{"formula": "GeNiSi", "case": "(110) film, thickness ≈ 8 Å, V substituted for the outermost Si", "xc": "AM05", "workfunction [eV]": 4.1}
{"formula": "MgScAlO4 (magnesium scandium aluminum oxide)", "sg": "R3m", "case": "lead substitutional on aluminum, site fraction 1/4", "xc": "RPBE", "remark": "doubtful", "total magnetization of the cell [μ_B]": 0.124, "maximum site-projected spin moment [μ_B]": 0.027}
{"formula": "molybdenum(VI) oxide", "sg": "P6/mmm", "xc": "DFT-PBE", "average volume per atom [A^3/atom]": 15, "experiment": "MoO3 (Pnma): volume = 12.69 Å³/atom (diffraction)"}
{"formula": "Ta2PdSe6", "sg": "C2/m", "case": "sheet, 2 layers", "xc": "optB88-vdW", "workfunction [eV]": 5.1}
{"formula": "PtNiSi (platinum nickel silicide)", "sg": "F-43m", "case": "(110) face, 9.8 Å slab", "xc": "DFT-PBE", "workfunction [eV]": 5.0}
{"formula": "intermetallic WMo", "sg": "Cmmm", "xc": "DFT-PBE", "DOS within ~0.4 eV of EF [states/eV per atom]": 0.570}
{"formula": "TiMoS2Te2", "sg": "P3m1", "case": "phosphorus substitutional on sulfur (next to 3 Mo), site fraction 1/8", "xc": "r²SCAN+D3(BJ)", "DOS within ~0.4 eV of EF [states/eV per atom]": 0.392}
{"formula": "GeSi2", "sg": "C2/m", "case": "gallium substitutional on germanium, x_Ga = 25%", "xc": "DFT-r2SCAN", "calculated maximum bandgap in the neighbourhood of the Fermi energy [eV]": 0.494, "calculated energy of the lowest unoccupied state relative to the highest occupied state [eV]": 0.000}
{"formula": "wurtzite gallium(III) arsenide", "sg": "P6_3mc", "case": "neutral lithium interstitial, 36-atom simulation cell, Ga-rich chemical potentials", "xc": "DFT-PBE", "remark": "doubtful: it includes the strain energy of another functional's geometry", "defect formation energy [eV]": 0.5}
{"formula": "chromium silicon telluride", "sg": "R-3", "case": "sheet, 1-layer slab", "xc": "DFT-PBE", "remark": "doubtful: it includes the strain energy of another functional's geometry", "formation enthalpy [eV per atom]": -0.2}
{"formula": "MnVC2", "sg": "P-6m2", "xc": "DFT-PBEsol", "DOS within ~0.4 eV of EF [states/eV per atom]": 0.436}
{"formula": "intermetallic KHg2", "sg": "Imma", "xc": "DFT-r2SCAN", "lattice parameter a [Å]": 5.216, "b-axis length [Å]": 7.936, "c-axis lattice parameter [Å]": 9.200, "experiment": "a = 5.16, b = 8.1, c = 8.77 Å (diffraction, on the paper's own axes)"}
{"formula": "berndtite (tin(IV) sulfide)", "sg": "P-3m1", "xc": "PBE+D3", "average volume per atom [A^3/atom]": 23}
{"formula": "Na3AuS2", "sg": "R-3c", "case": "neutral Li interstitial, 24-atom cell, from the pure elements", "xc": "DFT-PBEsol", "defect formation energy [eV]": 0.7}
{"formula": "copper indium telluride", "sg": "P-4m2", "case": "sheet, 3 ML", "xc": "PBE+D3(BJ)", "calculated lowest direct band-gap energy E_dir [eV]": 0.253, "experiment": "bulk CuInTe2 (chalcopyrite, I-42d): band gap = 1.01 eV"}
{"formula": "CdTi2SnO6 (cadmium titanium tin oxide)", "sg": "R3", "case": "vanadium substitutional on tin, site fraction 1/4", "xc": "DFT-PBE", "calculated maximum bandgap in the neighbourhood of the Fermi energy [eV]": 0.784, "calculated energy of the lowest unoccupied state relative to the highest occupied state [eV]": 0.512}
{"formula": "K4PtNiH4 (potassium platinum nickel hydride)", "sg": "P4/mmm", "case": "(110) face, 11.4 Å slab", "xc": "DFT-PBEsol", "conduction band minimum below the vacuum level [eV]": 2.1}
{"formula": "monoclinic indium monoselenide", "sg": "C2/m", "case": "sheet, 4 ML", "xc": "HSE06@PBE", "calculated VBM–CBM gap [eV]": 1.8, "experiment": "InSe (R3m): band gap = 1.48 eV (nanostructure, 5 layers, 300 K, Photoluminescence)"}
{"formula": "BiSbSe2Te", "sg": "R3m", "xc": "r²SCAN+rVV10", "remark": "doubtful: it includes the strain energy of another functional's geometry", "formation enthalpy [eV per atom]": -0.3}
{"formula": "InAl4Sb5", "sg": "Cm", "case": "neutral Al vacancy (site 2 of 4), 30-atom cell", "xc": "DFT-PBE", "remark": "doubtful", "total magnetization of the cell [μ_B]": 0.979}
{"formula": "1T-titanium diselenide", "sg": "P-3m1", "case": "sheet, 1-layer slab", "xc": "DFT (LDA)", "DOS within ~0.2 eV of EF [states/eV per atom]": 0.317}
{"formula": "InGaS3 (indium gallium sulfide)", "sg": "R3c", "xc": "PET-OMAD-S (machine-learned potential)", "polycrystalline shear modulus in the Voigt-Reuss-Hill approximation [GPa]": 25.88, "E_VRH [GPa]": 70.04, "elastic stiffness constant C11 [GPa]": 137.5, "elastic stiffness constant C12 [GPa]": 68.69, "elastic stiffness constant C13 [GPa]": 46.84, "elastic stiffness constant C33 [GPa]": 120.6}
{"formula": "titanium ditelluride", "sg": "C2/m", "xc": "DFT (LDA)", "DOS within ~0.4 eV of EF [states/eV per atom]": 0.475}
{"formula": "K8Ag2Au2BiSb3", "sg": "Cm", "xc": "DFT-r2SCAN", "remark": "doubtful: it includes the strain energy of another functional's geometry", "mixing energy relative to K4AgAuSb2 and K4AgAuBi2 in the C2/m structure [meV atom⁻¹]": 0.579}
{"formula": "W3MoSe8", "sg": "P-6m2", "case": "neutral Se vacancy (site 4 of 4), 36-atom cell, from the pure elements", "xc": "MACE-MPA-0 (machine-learned potential)", "remark": "doubtful: it includes the strain energy of another functional's geometry", "defect formation energy [eV]": 2.4}
{"formula": "NbWCrN3 (niobium tungsten chromium nitride)", "sg": "P3m1", "case": "antimony substitutional on niobium (site 1 of 2), x_Sb = 25%", "xc": "DFT-PBEsol", "average distance from the impurity site to the 6 nearest atoms [Å]": 2.866, "ΔV_atom/V_atom [%]": 10.65}
{"formula": "In2Al3AsSb4", "sg": "R3m", "xc": "MACE-MPA-0 (machine-learned potential)", "formation enthalpy [eV per atom]": -0.1}
{"formula": "α-quartz silicon dioxide", "sg": "P3_221", "case": "(0001) face, 7.3 Å slab", "xc": "revPBE", "calculated lowest direct band-gap energy E_dir [eV]": 3.820, "experiment": "bulk SiO2 (P42/mnm): optical gap = 8.75 eV (single crystal, 290 K, optical absorption threshold)"}
{"formula": "ZnCdSn2O6 (zinc cadmium tin oxide)", "sg": "R3", "xc": "MACE-MPA-0 (machine-learned potential)", "bulk modulus K [GPa]": 129}
{"formula": "HfSn3Se2S6", "sg": "C2/m", "xc": "PBE+D3(BJ)", "effective mass of electrons [m0]": 0.48}
{"formula": "Bi2BrI3Cl2", "case": "sheet", "xc": "MS2", "remark": "doubtful: it includes the strain energy of another functional's geometry", "E_mix (reference: Bi2BrI5 and Bi2BrCl5 sheets of the same type) [meV atom⁻¹]": 4.545}
{"formula": "intermetallic Mg3Sc", "case": "(111) film, thickness ≈ 8 Å, Pt substituted for the outermost Mg", "xc": "DFT-PBEsol", "workfunction [eV]": 3.8}